DFT results

chlorine (Cl) (Cmce, #64), +2.25% strain along [100], no Poisson relaxation by DFT-LDA (remark: doubtful) -> directional harmonic mean hole mass ⟨1/mh*⟩⁻¹ 7.499 m_e
CuFe2ScZr2 (I4mm, #107), +3.6% biaxial strain in (110), no Poisson relaxation by GGA-PBEsol -> density of states within about 0.4 eV of the Fermi energy 0.798 states/eV per atom, total energy per atom referenced to zero strain 36.47 meV atom⁻¹, average in-plane normal stress (+ tensile, − compressive) 9.905 GPa
SnLi10P2S12 (P42mc, #105) by HSE -> V/N 20 Å^3/atom
GaV2S4 (I41/amd, #141), -2% [110] uniaxial strain by PBEsol+DMFT -> maximum long-time d-shell magnetic moment in the paramagnetic phase 2.362 μ_B, highest instantaneous on-site magnetic moment of the d electrons 2.674 μ_B
Pt5Ga3 (Pbam) by rMS-RPBEl -> density of states within about 0.4 eV of the Fermi energy 0.294 states/eV per atom
Mn6SiGeC2 (I-42m, #121) by HSE (remark: doubtful: it relaxed to a cell whose proportions differ from the given one's by over 8%) -> V/N 14 Å^3/atom
Y2Zn17 (R-3m), -1.2% biaxial strain in the (0001) plane by DFT-LDA -> V/N 14 Å^3/atom [measured: unstrained Y2Zn17 (R-3m): volume = 16.07 Å³/atom (diffraction)]
V10SrO15 (Cmce, #64), +2% [010] uniaxial strain by GGA-PBEsol -> first-shell O bond distance (max.) 2.185 angstrom, mean transverse strain ε_trans -0.782 %
In5Pd (P4/mmm, #123), +1.5% [110] uniaxial strain by OFR2 -> density of states within about 0.2 eV of the Fermi energy 0.381 states/eV per atom
TiMoMn4 (F-43m), +0.8% biaxial strain in the (001) plane by r²SCAN -> ρ 8.173 g/cm3, mean NN distance 2.459 angstrom, shortest Mo nearest-neighbour distance 2.742 angstrom, first-shell Mo bond distance (max.) 2.884 angstrom, strain along the (001) plane normal -1.131 %
AlNiLa (C2/m, #12) by r2SCAN+rVV10 -> density of states within about 0.2 eV of the Fermi energy 0.446 states/eV per atom
Hg2Cd2MgS5 (R3m, #160), at a pressure of 8 GPa by revTPSS -> directional harmonic mean hole mass ⟨1/mh*⟩⁻¹ 0.273 m_e
Al2CuIr (Cmme, #67), -2.4% [010] uniaxial strain by PET-OMat-S (machine-learned potential) -> total energy per atom referenced to zero strain 6.970 meV atom⁻¹, uniaxial stress σ (positive in tension) -6.939 GPa
NiCoFe10 (P-1, #2) by GGA-PBEsol -> calculated VBM–CBM gap 0.0 eV
Fe2MnNi (Fm-3m) by PBEsol+DMFT -> calculated VBM–CBM gap 0.0 eV
Hg5Ta (P4/mmm, #123) by TM -> density of states within about 0.2 eV of the Fermi energy 0.616 states/eV per atom
Pt7Hf (Fm-3m, #225) by GGA-PBEsol -> V/N 15 Å^3/atom
Sn2Cd2STe3 (P4/mmm, #123), at the lattice parameters of Pb2Sn2STe3 by GGA-PBEsol -> reflectance R at λ = 589 nm 56.74 %, real refractive index (589 nm) 3.592, extinction coefficient at 589 nm 3.482, real refractive index (193 nm) 1.328, extinction coefficient at 193 nm 1.757
MgHg2ZnSe4 (Ama2) by DFT-LDA (remark: doubtful: it includes the strain energy of another functional's geometry) -> formation energy from the elements -0.5 eV per atom
AlLu3O (Pm-3m, #221) by r²SCAN -> Poisson's ratio (Hill) 0.264, longitudinal sound speed in the polycrystalline material 4.164 km/s, vt (polycrystal) 2.356 km/s, θD from elastic constants 290.9 K
TiSeTe (P3m1, #156) by r2SCAN+rVV10 -> calculated VBM–CBM gap 0.0 eV
iridium tetrafluoride (IrF4) (Fdd2, #43) by SCAN+rVV10 -> net spin moment 0.2 μ_B/atom
TlAgNa2F6 (R3, #146), at a pressure of 7.5 GPa by PET-OMat-S (machine-learned potential) -> V/N 14 Å^3/atom
CoIr3 (Pm-3m), -2.4% biaxial strain in the (001) plane by vdW-DF-C09 -> density of states within about 0.2 eV of the Fermi energy 1.361 states/eV per atom, ⟨vF⟩ 4.177 10⁵ m/s, total energy per atom referenced to zero strain 27.83 meV atom⁻¹, average in-plane normal stress (+ tensile, − compressive) -15.50 GPa
ordered InSe0.5S0.5 (P-3m1, #164) by rev-vdW-DF2 -> lowest zone-centre optic mode frequency (negative when imaginary) 17.66 1/cm
Cs2N2F (C2/m, #12) by MS1 -> density of states within about 0.2 eV of the Fermi energy 0.526 states/eV per atom
AuAg2Pd4 (Immm, #71) by r2SCAN-L -> V/N 16 Å^3/atom
W5Cr2 (C2/m, #12), +2.4% biaxial strain in (010), no Poisson relaxation by SevenNet-l3i5 (machine-learned potential) -> total energy per atom referenced to zero strain 29.57 meV atom⁻¹, average in-plane normal stress (+ tensile, − compressive) 12.55 GPa
C6H2B2Cl2O4 (P-1, #2), at a pressure of 2 GPa by r2SCAN+D4 -> V/N 11 Å^3/atom [measured: C6H2B2Cl2O4 (P-1) at ambient pressure: volume = 13.04 Å³/atom (100 K, diffraction)]
Ga2In4P3As3 (P-4m2, #115) by HSE (remark: doubtful: it includes the strain energy of another functional's geometry) -> formation energy from the elements -0.4 eV per atom
SnPb3SeTe2S (Pmm2, #25), (001) in-plane biaxial strain of -1.6% by PET-OMAD-S (machine-learned potential) -> V/N 29 Å^3/atom
CoFeAs (P-62m, #189) by TM -> density of states within about 0.2 eV of the Fermi energy 0.554 states/eV per atom, spin polarisation in the vicinity of the Fermi level -64.31 %, max. atomic spin moment ms 2.053 μ_B